Computed values

DFT-r2SCAN run on H4MnO2Cl2 (space group C2/m), point defect S_Cl, 1 in 8 (remark: not the ground state) finished: a = 7.349 Å, b-axis length = 8.593 Å, c-axis lattice parameter = 3.660 Å, avg. dopant–NN distance (2 neighbors) = 2.198 Å, ΔV/V (per-atom volumes) = -1.715 %
DFT-PBE run on CaCrO4 (calcium chromate(VI)) (space group I41/amd), (110) slab, 10.4 Å film (remark: doubtful) finished: ionization potential (IP) = 7.47 eV
DFT-PBE run on hexagonal VBaSe3 finished: volume = 25.5 Å3/atom [lab value: volume 24.87 Å³/atom (diffraction)]
revPBE+D3(BJ) run on ordered Ga0.6Al0.4As (space group R3m), neutral point defect Ga_As (site 1 of 5), 40-atom cell finished: net spin magnetic moment per cell = 0.092 μB, largest local spin magnetic moment μ_spin = 0.010 μB
revTPSS run on TaNbN2 (space group Pm) finished: mean density of states in a window of roughly ±0.4 eV centred on E_F = 0.128 states/eV per atom
vdW-DF2 run on Al2InP2As (space group P3m1), neutral point defect V_Al (next to 1 As and 3 P), 24-atom cell, from the pure elements (remark: doubtful: it includes the strain energy of another functional's geometry) finished: formation enthalpy = 4.19 eV
DFT-PBEsol run on TaAsP (space group C2/m), (010) slab, 6.7 Å film finished: mean density of states in a window of roughly ±0.2 eV centred on E_F = 0.379 states/eV per atom
r2SCAN+D3(BJ)-ATM run on La3Te2S (space group I4/mmm) finished: enthalpy of formation = -2.02 eV/atom
DFT-HSE06 run on Hf3TiSe8, sheet finished: calculated largest eigenvalue gap in the neighborhood of the Fermi level = 0.905 eV, calculated highest occupied to lowest unoccupied eigenvalue gap = 0.905 eV
BLYP+D3 run on Cd2SSe (space group P3m1) finished: calculated largest eigenvalue gap in the neighborhood of the Fermi level = 0.718 eV, calculated highest occupied to lowest unoccupied eigenvalue gap = 0.718 eV
vdW-DF-C09 run on B27 titanium monosilicide (remark: doubtful: it includes the strain energy of another functional's geometry) finished: enthalpy of formation = -0.82 eV/atom [lab value: formation enthalpy -39.2 kcal/mol, or -0.85 eV/atom (298 K)]
PBE+D3 run on Ag2BaSe2 (space group I4/mmm), neutral point defect H_i, 25-atom cell, from the pure elements (remark: doubtful: it includes the strain energy of another functional's geometry) finished: formation enthalpy = 1.20 eV
DFT-PBEsol run on VHfGe, (001) film, about 7 Å thick (on the ordered crystal's own axes), with Pb for the outermost Ge finished: mean density of states in a window of roughly ±0.2 eV centred on E_F = 1.179 states/eV per atom
RPBE run on rutile vanadium(IV) oxide (space group P42/mnm), (100) slab, 11.3 Å film finished: vacuum work function = 5.56 eV [lab value: VO2 (P21/c): work function 4.81 eV]
DFT-PBE run on Cu3Pt2 (space group R-3m) (remark: doubtful: it includes the strain energy of another functional's geometry) finished: enthalpy of formation = -0.03 eV/atom
DFT-PBE run on Al4GaInSc6N12 (space group P-1) finished: average electron effective mass = 0.43 m0
PET-OMAD-S (machine-learned potential) run on w-BN (space group P63mc), (11-20) surface, 5.1 Å film finished: surface energy γ = 2.41 J/m²
PET-OMat-S (machine-learned potential) run on Pb2Si4C5Ge (space group Cm) finished: volume = 14.4 Å3/atom
DFT (LDA) run on anatase-type zirconium(IV) oxide, (001) slab, 13.5 Å film (remark: doubtful: it includes the strain energy of another functional's geometry) finished: surface energy γ = 1.45 J/m² [lab value: ZrO2 (amorphous): mean surface energy 0.7 J/m² (surface enthalpy, derived from calorimetric data)]
DFT (LDA) run on ordered HgTe0.25Se0.75 (space group P-43m) (remark: doubtful) finished: isotropic shear modulus μ (Hill approximation) = 10.22 GPa, isotropic Young's modulus in the Voigt–Reuss–Hill (VRH) scheme = 28.99 GPa, transverse acoustic velocity v_T in polycrystalline form = 1.119 km s⁻¹, Debye temperature from elastic wave velocities = 122.1 K
DFT-HSE06 run on Cr5Te5S3 (space group Cm) finished: largest local spin magnetic moment μ_spin = 2.971 μB
DFT-PBE run on Zr3Nb2HfC3N3 (space group P31m), (10-10) slab, 9.5 Å film finished: mean density of states in a window of roughly ±0.2 eV centred on E_F = 0.464 states/eV per atom
DFT (LDA) run on ordered Sn0.5Si0.5O2 (space group I41/amd), (110) slab, 7.0 Å film finished: electron affinity = 6.79 eV
DFT-r2SCAN run on Ta4CN (space group P-3m1), point defect Mo_Ta (next to 3 C), 1 in 16 finished: mean density of states in a window of roughly ±0.4 eV centred on E_F = 0.361 states/eV per atom
MACE-MPA-0 (machine-learned potential) run on B2 RuZr (space group Pm-3m) finished: volume = 17.6 Å3/atom [lab value: volume 17.21 Å³/atom (diffraction)]
SevenNet-l3i5 (machine-learned potential) run on NbVO4 (space group I41md), (110) slab, 9.4 Å film finished: surface energy γ = 0.89 J/m²
MACE-MPA-0 (machine-learned potential) run on cubic vacancy-ordered double perovskite rubidium hexaiodostannate(IV) finished: maximum phonon frequency at Γ (simulation cell) = 148.7 cm⁻¹
DFT-PBEsol run on Zr3CN (space group R-3), (0001) slab, 5.3 Å film finished: mean distance to the closest neighbouring atom = 2.116 Å, distance between the top and bottom atomic planes of the slab = 3.775 Å, minimum nearest-neighbour distance = 2.084 Å
DFT-PBEsol run on SnGe2 (space group P3m1), neutral point defect F_i, 24-atom cell, Ge-rich finished: formation enthalpy = -2.16 eV
PBEsol+U run on ordered Ba0.5Sr0.5Zr0.5Ti0.5O3 (space group F-43m) finished: isotropic shear modulus μ (Hill approximation) = 101.8 GPa, isotropic Young's modulus in the Voigt–Reuss–Hill (VRH) scheme = 255.2 GPa, maximum phonon frequency at Γ (simulation cell) = 810.1 cm⁻¹, ν_H = 0.254, polycrystalline longitudinal sound velocity = 7.308 km s⁻¹, transverse acoustic velocity v_T in polycrystalline form = 4.199 km s⁻¹
DFT-PBEsol run on CdCl2-type nickelous iodide, sheet, 1 layer (remark: not the ground state) finished: electron affinity = 4.93 eV
DFT-PBEsol run on fergusonite yttrium orthoniobate, (010) slab, 16.4 Å film finished: electron affinity = 3.82 eV